First-principles data

Q: What does DFT-PBEsol give for Sn₂ZrPb₃O₉ (#25) (+1% biaxial strain in the (001) plane) (remark: doubtful)?
A: The m_h* (harmonic average over directions) is 1.702 m_e.

Task: estimate the DFT-PBE result for TiYO₃ (#221).
Answer: ν_VRH 0.361, polycrystalline longitudinal elastic wave velocity v_l 7.148 km/s, isotropic aggregate V_S 3.334 km/s and Debye temperature Θ_D from the average sound velocity 491.8 K

Q: What does PBE+D3(BJ) give for HfV4S5Se5 (P3m1) (at 4 GPa)?
A: The ΔV/V_0 is -7.715 %.

Q: What does PBE+D3(BJ) give for CuC₅N₃H₄S (#4) (-1% biaxial strain in the (001) plane) (remark: doubtful)?
A: The average electron effective mass is 7.29 m_e.

Q: What does DFT-PBE give for TaZrSi₂ (#11)?
A: The electronic density of states near the Fermi level (within about 0.2 eV) is 0.459 states/eV per atom.

Task: estimate the DFT-PBE result for Al₂Co (#164).
Answer: electronic density of states near the Fermi level (within about 0.2 eV) 0.585 states/eV per atom, spin polarization near the Fermi level -9.75 % and maximum site-projected spin moment 0.644 μB

Q: What does DFT (LDA) give for SnSi3O8 (Cmmm) (-1.6% uniaxial strain along [001])?
A: The largest Sn–ligand distance in the first coordination shell is 2.007 Å and the mean transverse normal strain is 0.505 %.

Task: estimate the PET-OMAD-S (machine-learned potential) result for TiSi (Cmmm) (-3% uniaxial strain along [001]).
Answer: V/N 14 Å3/atom

Q: What does PBE+U give for Co₇LaO₁₂ (#204)?
A: The unit-cell edge length a is 7.219 Å.

Task: estimate the MACE-MPA-0 (machine-learned potential) result for TiMg₂GeO₆ (#146).
Answer: bulk modulus K 157 GPa

Q: What does PBE+D3(BJ) give for Sb₂Se₃ (#62) (-1% biaxial strain in the (100) plane) (remark: doubtful)?
A: The average electron effective mass is 0.33 m_e.
In the lab, unstrained Sb2Se3 (Pnma) shows an electron mass of 2.2 m_e.

Q: What does WC give for ordered Cd₀.₅Zn₀.₅O (#26)?
A: The G_VRH is 19.71 GPa, the aggregate Young's modulus Y (VRH) is 56.41 GPa, the ν_VRH is 0.431, the polycrystalline longitudinal elastic wave velocity v_l is 5.042 km/s, the isotropic aggregate V_S is 1.759 km/s and the Debye temperature Θ_D from the average sound velocity is 249.0 K.

Task: estimate the DFT-r2SCAN result for VInSr₂O₆ (#225).
Answer: calculated direct band gap 2.051 eV

Task: estimate the DFT-PBEsol result for In5Ga2PAs6 (R3m).
Answer: V/N 26 Å3/atom

Q: What does DFT-PBEsol give for cubic perovskite TiSrO₃ (started as Pm-3m)?
A: The V/N is 12 Å3/atom.
As measured, it has a volume of 11.91 Å³/atom (diffraction).

Task: estimate the DFT-PBEsol result for Sn₂W (#180).
Answer: theoretical density 12.21 g/cm3, mean nearest-neighbor separation 2.887 Å, unit-cell edge length a 5.168 Å, cell parameter along the c axis 7.433 Å and average distance from the Sn site to its 14 nearest neighbors 3.129 Å

Q: What does DFT-PBEsol give for Si₄C₃Ge (#8) (-3% uniaxial strain along [100])?
A: The electronic density of states near the Fermi level (within about 0.2 eV) is 0.139 states/eV per atom and the uniaxial stress σ (positive in tension) is -8.646 GPa.

Task: estimate the MACE-MPA-0 (machine-learned potential) result for ordered Mg₀.₇₅Cd₀.₁₂₅Zn₀.₁₂₅O (#65).
Answer: frequency of the lowest Γ-point optical mode (negative values denote imaginary frequencies) 108.4 1/cm

Task: estimate the mBJ result for ordered Sn₀.₇₅Ge₀.₂₅O₂ (#47).
Answer: m_h* (harmonic average over directions) 2.120 m_e

Task: estimate the GFN1-xTB (tight binding) result for ordered Ga₀.₇₅Al₀.₂₅As (#156).
Answer: V/N 23 Å3/atom

Task: estimate the PET-OMat-S (machine-learned potential) result for ZrCo2 (Fd-3m) (+0.5% biaxial strain in the (001) plane).
Answer: strain-induced change in total energy 0.505 meV per atom and average in-plane stress (σ_xx + σ_yy)/2 (tensile > 0) 1.161 GPa

Task: estimate the MACE-MPA-0 (machine-learned potential) result for MnCrO₄ (#11).
Answer: frequency of the lowest Γ-point optical mode (negative values denote imaginary frequencies) 52.05 1/cm

Q: What does PET-MAD-S 1.6 (machine-learned potential) give for AlW₄Nb₂Ta (#123) (+3.6% biaxial strain in the (110) plane, other dimensions held)?
A: The strain-induced change in total energy is 58.41 meV per atom and the average in-plane stress (σ_xx + σ_yy)/2 (tensile > 0) is 14.57 GPa.

Task: estimate the WC result for ordered W₀.₅Mo₀.₅N (#25) (-1.5% uniaxial strain along [100]).
Answer: electronic density of states near the Fermi level (within about 0.2 eV) 0.518 states/eV per atom and average electron speed at the Fermi level 5.436 10⁵ m/s